DFT results

compound, space group, method, remark, result, measured
FeVCl2F4, "P42nm, #102", r2SCAN+U, -, "largest atomic magnetic moment 3.99 Bohr magnetons; μ_0M 0.29 T; lowest energy among non-FM spin configurations, referenced to FM -34 meV per magnetic atom", -
Cs2WF6, "C2/m, #12", PBE, -, "largest atomic magnetic moment 0.89 Bohr magnetons; μ_0M 0.00 T; lowest energy among non-FM spin configurations, referenced to FM -1 meV per magnetic atom", -
Eu2SeF2, P-3m1, PBE, -, "largest atomic magnetic moment 6.68 Bohr magnetons; μ_0M 1.51 T; lowest energy among non-FM spin configurations, referenced to FM 1 meV per magnetic atom", -
Zn2Ni3GaO8, "R3m, #160", r2SCAN, -, "largest atomic magnetic moment 0.86 Bohr magnetons; μ_0M 0.25 T; magnitude of the spin polarization at the Fermi level 100 %; lowest energy among non-FM spin configurations, referenced to FM 7 meV per magnetic atom", -
CoV2O6, "C2, #5", r2SCAN, -, "largest atomic magnetic moment 2.38 Bohr magnetons; μ_0M 0.00 T; lowest energy among non-FM spin configurations, referenced to FM -1 meV per magnetic atom", "CoV2O6 (C2/m): ordered moment = 4.77 μB (for Co, including a large orbital part, at 4 K, by neutron diffraction, on a powder); CoV2O6 (P-1): saturation moment per atom = 0.3222 μB (powder, in a saturating field, 2 K, magnetisation isotherm)"
Pb7Mn2O11, "R3, #146", r2SCAN+U, -, "largest atomic magnetic moment 2.63 Bohr magnetons; μ_0M 0.00 T; lowest energy among non-FM spin configurations, referenced to FM -35 meV per magnetic atom", -
BaCo2(PO4)2, "R-3, #148", r2SCAN+U, the magnetic order is undecided, "largest atomic magnetic moment 2.63 Bohr magnetons; μ_0M 0.44 T; lowest energy among non-FM spin configurations, referenced to FM 0.0 meV per magnetic atom", -
Na3NiO3, "Pc, #7", r2SCAN, -, "largest atomic magnetic moment 1.73 Bohr magnetons; μ_0M 0.00 T; lowest energy among non-FM spin configurations, referenced to FM -185 meV per magnetic atom", -
Ti4Mn4H, "P4/mmm, #123", r2SCAN, -, largest atomic magnetic moment 2.38 Bohr magnetons; μ_0M 0.48 T; magnitude of the spin polarization at the Fermi level 56 %, -
Fe3Zn, "Pm-3m, #221", PBE, -, "largest atomic magnetic moment 2.51 Bohr magnetons; μ_0M 1.76 T; magnitude of the spin polarization at the Fermi level 24 %; lowest energy among non-FM spin configurations, referenced to FM 85 meV per magnetic atom", -
KBiFe2O5, Cmc21, HSE06+D3, -, "largest atomic magnetic moment 3.69 Bohr magnetons; μ_0M 0.00 T; lowest energy among non-FM spin configurations, referenced to FM -278 meV per magnetic atom", -
KAg8Mn4Cl24, "C2/m, #12", r2SCAN+U+rVV10, the magnetic order is undecided, "largest atomic magnetic moment 4.45 Bohr magnetons; μ_0M 0.00 T; magnitude of the spin polarization at the Fermi level 0.0 %; lowest energy among non-FM spin configurations, referenced to FM -1 meV per magnetic atom", -
Mn2PdO4, "P21/c, #14", r2SCAN+rVV10, -, "largest atomic magnetic moment 3.25 Bohr magnetons; μ_0M 0.00 T; lowest energy among non-FM spin configurations, referenced to FM -38 meV per magnetic atom", -
ScMn2H4, "I41/a, #88", r2SCAN, -, "largest atomic magnetic moment 3.02 Bohr magnetons; μ_0M 0.00 T; magnitude of the spin polarization at the Fermi level 0.0 %; lowest energy among non-FM spin configurations, referenced to FM -33 meV per magnetic atom", -
CaMn2SnS6, "C2/m, #12", r2SCAN, -, "largest atomic magnetic moment 3.67 Bohr magnetons; μ_0M 0.00 T; lowest energy among non-FM spin configurations, referenced to FM -19 meV per magnetic atom", -
BaNiF5, "P42/mmc, #131", r2SCAN+U, -, "largest atomic magnetic moment 0.90 Bohr magnetons; μ_0M 0.00 T; lowest energy among non-FM spin configurations, referenced to FM -82 meV per magnetic atom", -
CuMn2O4, "Imma, #74", r2SCAN+rVV10, -, "largest atomic magnetic moment 3.82 Bohr magnetons; μ_0M 1.11 T; lowest energy among non-FM spin configurations, referenced to FM 6 meV per magnetic atom", -
MnCrSi2O6, "C2/c, #15", r2SCAN+U+rVV10, -, "largest atomic magnetic moment 4.22 Bohr magnetons; μ_0M 0.00 T; lowest energy among non-FM spin configurations, referenced to FM -20.5 meV per magnetic atom", -
Fe12Sn3Sb, "P-6m2, #187", r2SCAN, -, "largest atomic magnetic moment 2.79 Bohr magnetons; μ_0M 1.64 T; magnitude of the spin polarization at the Fermi level 39 %; lowest energy among non-FM spin configurations, referenced to FM 50 meV per magnetic atom", -
MnCoBe2, "Fm-3m, #225", r2SCAN, -, "largest atomic magnetic moment 2.96 Bohr magnetons; μ_0M 1.05 T; magnitude of the spin polarization at the Fermi level 37 %; lowest energy among non-FM spin configurations, referenced to FM 170 meV per magnetic atom", -
Ca2CrSbO6, R3, r2SCAN+U, -, "largest atomic magnetic moment 2.46 Bohr magnetons; μ_0M 0.00 T; lowest energy among non-FM spin configurations, referenced to FM -2 meV per magnetic atom", "Ca2CrSbO6 (P21/c): ordered moment = 2.564 μB (for Cr, 2 K, neutron powder diffraction), saturation moment per atom = 0.236 μB (powder, 5 K, magnetometry)"
Fe3CrO6, "C2/m, #12", r2SCAN+U, -, "largest atomic magnetic moment 3.91 Bohr magnetons; μ_0M 0.21 T; lowest energy among non-FM spin configurations, referenced to FM -192 meV per magnetic atom", -
KNiCoF6, "P2/m, #10", r2SCAN+U, -, "largest atomic magnetic moment 3.09 Bohr magnetons; μ_0M 0.00 T; lowest energy among non-FM spin configurations, referenced to FM -133 meV per magnetic atom", -
GdPt3B, P4mm, r2SCAN, the magnetic order is undecided, "largest atomic magnetic moment 7.00 Bohr magnetons; μ_0M 0.00 T; magnitude of the spin polarization at the Fermi level 0.0 %; lowest energy among non-FM spin configurations, referenced to FM -2 meV per magnetic atom", -